Computed values

orthorhombic FeTeS (space group Pmn21, #31), (1 0 0)-oriented surface, 7.2-Å-thick slab
functional: GGA-PBEsol
remark: doubtful
surface energy: 1.2 J/m2

cotunnite-type CaH2 (space group Pnma), (010) surface, 5.3 Å film
functional: MACE-MPA-0 (machine-learned potential)
surface energy: 0.8 J/m2

MgZnF4 (space group P-421m), (100) surface, 7.1 Å film
functional: HSE06@PBE
ionization energy: 10.8 eV

tetragonal CsScF4 (space group I-4m2, #119), (1 0 0)-oriented surface, 8.1-Å-thick slab
functional: optB88-vdW
electron affinity: 2.0 eV

trigonal ordered MoSe1.5Te0.5 (space group P3m1, #156), neutral point defect V_Mo (next to 3 Se and 3 Te), 24-atom supercell
functional: LDA
computed gap between filled and empty levels: 0.000 eV

rhombohedral ordered In0.2Ga0.4Al0.4Sb (space group R3m, #160), (11-20)-oriented surface, 8.9-Å-thick slab
functional: GGA-PBE
electron affinity: 3.9 eV

m-ZrO2, (0 1 0)-oriented surface, 13.1-Å-thick slab
functional: HSE06@PBE
ionization energy: 4.8 eV

rhombohedral ordered Ga0.2Al0.8As0.8Sb0.2 (space group R3m, #160), (11-20)-oriented surface, 6.1-Å-thick slab
functional: GGA-PBEsol
electron affinity: 5.0 eV

trigonal In2GaP2Sb (space group P3m1, #156)
functional: GGA-PBE
formation energy: -0.1 eV/atom

β-Sn-type InSb, (1 0 0)-oriented surface, 14.5-Å-thick slab
functional: PW91
surface energy: 0.3 J/m2

fluorite-type PtSn2 (space group Fm-3m, #225), (1 1 1)-oriented surface, 7.6-Å-thick slab
functional: GGA-PBE
surface energy: 0.5 J/m2

zinc-blende GeC (space group F-43m, #216)
functional: PBE0
computed band gap: 3.3 eV

monoclinic TiWAlSn3 (space group Cc, #9)
functional: PBEsol+SOC
density of states within about 0.4 eV of the Fermi level: 0.576 states/eV per atom

wurtzite ZnO (space group P63mc), (10-10) surface, 5.6 Å film
functional: PBE+D3(BJ)
ionization energy: 5.9 eV
experiment: ionisation energy 7.82 eV ((10-10) face)

orthorhombic PdNiSi2 (space group Pmn21, #31), (0 1 0)-oriented surface, 5.3-Å-thick slab
functional: AM05
remark: doubtful
density of states within about 0.2 eV of the Fermi level: 0.690 states/eV per atom

zircon-type HfSiO4, (1 1 0)-oriented surface, 7.0-Å-thick slab
functional: PBE0@PBE
ionization energy: 9.5 eV